compound & space group & case & functional & volume [Å³/atom] & expt. \\
\hline
LaAlS3 & R-3c & -3% uniaxial strain along [1-100] & r²SCAN & 20.4 & - \\
BaTiRuO6 & P-31c & - & r²SCAN & 14.7 & - \\
hexagonal NaLaNiCuAs$_2$ & P$\bar{6}$m2 & biaxially strained by -1.6% in the (0001) plane & PET-OMat-S (machine-learned potential) & 20.2 & - \\
orthorhombic V$_3$MoC$_4$ & Imma & - & r²SCAN & 9.3 & - \\
rhombohedral Sc$_3$SbSTe$_5$ & R3m & - & r2SCAN+D3(BJ) & 29.1 & - \\
beta-HgS & F-43m & -0.75% biaxial strain in the (001) plane & MS1 & 26.1 & unstrained HgS (F-43m): volume = 25.05 Å³/atom (diffraction) \\
chalcopyrite CuGaS$_2$ & - & - & PBE0-1/3 & 18.9 & volume = 18.72 Å³/atom (diffraction) \\
orthorhombic ordered Cd$_{0.6}$Hg$_{0.4}$S$_{0.8}$Se$_{0.2}$ & Imm2 & - & r²SCAN & 21.2 & - \\
tetragonal Mo$_3$Pt$_5$ & P4/mmm & - & BEEF-vdW & 15.7 & - \\
orthorhombic ordered In$_{0.25}$Ga$_{0.75}$P$_{0.5}$Sb$_{0.5}$ & Cmm2 & - & PET-OMat-S (machine-learned potential) & 26.7 & - \\
R-Nb2O5 & C2/m & - & GGA-PBEsol & 13.9 & volume = 14.64 Å³/atom (diffraction) \\
trigonal CsInBiH & P3m1 & - & MS-PBEl & 35.2 & - \\